Calculations on orthorhombic YPtAl (Pnma, orthorhombic) with r2SCAN meta-GGA yield a volume of 19.6 Å³ per atom.

With DFT (PBEsol), we obtain for tetragonal LaCoPdP$_2$ (P4/nmm, tetragonal) a volume of 15.7 Å³ per atom.

Calculations on orthorhombic scandium tantalate (Pmn2$_1$, orthorhombic) with DFT (PBEsol) yield a volume of 19.3 Å³ per atom.

With r2SCAN meta-GGA, we obtain for Li₂UF₈ (I4/mmm, tetragonal) a volume of 12.3 Å³ per atom.

Calculations on AlInSe5 (Cc) with rev-vdW-DF2 yield a volume of 26.3 Å³ per atom.

With HSE06 hybrid DFT, we obtain for monoclinic Zn$_2$HgO$_3$ (C2/m, monoclinic) a volume of 12.1 Å³ per atom.

Calculations on Ir2NiRu5Cu4 (Cm) with DFT (PBEsol) yield a volume of 12.8 Å³ per atom.

With SevenNet-0 (machine-learned potential), we obtain for CaIr2B2 (Fddd) a volume of 14.9 Å³ per atom. Experiment gives it a volume of 14.59 Å³/atom (diffraction).

With r2SCAN meta-GGA, we obtain for orthorhombic ordered Mg$_{0.5}$Cd$_{0.5}$Te (Pmn2$_1$, orthorhombic) a volume of 34.5 Å³ per atom.

Calculations on cubic B$_4$As$_3$P (P$\bar{4}$3m, cubic) with MACE-MPA-0 (machine-learned potential) yield a volume of 13.3 Å³ per atom.

Calculations on IrCo7Ni2 (C2/m) with DFT (PBEsol) yield a volume of 10.9 Å³ per atom.

With HSE06 hybrid DFT, we obtain for cubic Mo$_3$As (Pm$\bar{3}$n, cubic) a volume of 14.8 Å³ per atom.

With r2SCAN meta-GGA, we obtain for rhombohedral ScInO (R$\bar{3}$m, rhombohedral) a volume of 17.6 Å³ per atom.

With SevenNet-0 (machine-learned potential), we obtain for orthorhombic LiGdO$_2$ (Pnma, orthorhombic) a volume of 13.2 Å³ per atom.

With r2SCAN meta-GGA, we obtain for rhombohedral Tl$_2$InWO$_3$F$_3$ (R3, rhombohedral) a volume of 18.9 Å³ per atom.

Calculations on Co3Cu3Sn2 (Pmmm) with DFT (PBEsol) yield a volume of 12.9 Å³ per atom.

With MACE-MPA-0 (machine-learned potential), we obtain for Zr2O (Pnnm) (remark: doubtful: it relaxed to a cell whose proportions differ from the given one's by over 8%) a volume of 16.5 Å³ per atom.

With r2SCAN meta-GGA, we obtain for orthorhombic BaCaSn (Pnma, orthorhombic) a volume of 38.1 Å³ per atom.

Calculations on hexagonal UPtIn (P$\bar{6}$2m, hexagonal) with DFT (PBEsol) yield a volume of 20.9 Å³ per atom.

With DFT (PBEsol), we obtain for Pb4Sn4S2Te3Se3 (P2/m) a volume of 28.5 Å³ per atom.

With PET-OMat-S (machine-learned potential), we obtain for monoclinic Y$_2$NiF$_8$ (C2/m, monoclinic) a volume of 13.4 Å³ per atom.

With r2SCAN meta-GGA, we obtain for Rh2NiIn3 (P-3m1) a volume of 16.1 Å³ per atom.

Calculations on KInSbH (R3m) with HSE06 hybrid DFT yield a volume of 29.5 Å³ per atom.

Calculations on trigonal Sr$_2$CaO$_3$ (P$\bar{3}$m1, trigonal) with r2SCAN meta-GGA yield a volume of 16.0 Å³ per atom.

Calculations on Sr2CN2F2 (P-3m1) with DFT (PBEsol) yield a volume of 16.5 Å³ per atom.

With r2SCAN+D3(BJ)-ATM, we obtain for monoclinic ZnCd$_5$S$_5$Se (P2, monoclinic) a volume of 24.5 Å³ per atom.

With rigid-ion Morse (force field), we obtain for monoclinic CaSn$_2$Ge$_2$O$_9$ (C2, monoclinic) (remark: doubtful: it relaxed to a cell whose proportions differ from the given one's by over 8%) a volume of 14.7 Å³ per atom.

With DFT (PBEsol), we obtain for orthorhombic hafnium oxide (Pbcn, orthorhombic) a volume of 12.0 Å³ per atom. Experimentally, HfO2 (P21/c) has a volume of 11.53 Å³/atom (diffraction).

Calculations on monoclinic PtCo$_2$CuRuAl$_5$ (Cm, monoclinic) with BEEF-vdW yield a volume of 14.3 Å³ per atom.

Calculations on monoclinic gallium(III) telluride (Cc, monoclinic) with PET-OMat-S+D3(BJ) (machine-learned potential) yield a volume of 30.8 Å³ per atom.

With r2SCAN meta-GGA, we obtain for trigonal Sc$_3$Zn$_2$Ga (P$\bar{3}$m1, trigonal) a volume of 18.5 Å³ per atom.

Calculations on YPd2Sn (Fm-3m) with r2SCAN+SOC yield a volume of 19.2 Å³ per atom. In experiments on it, the volume is 18.81 Å³/atom (diffraction).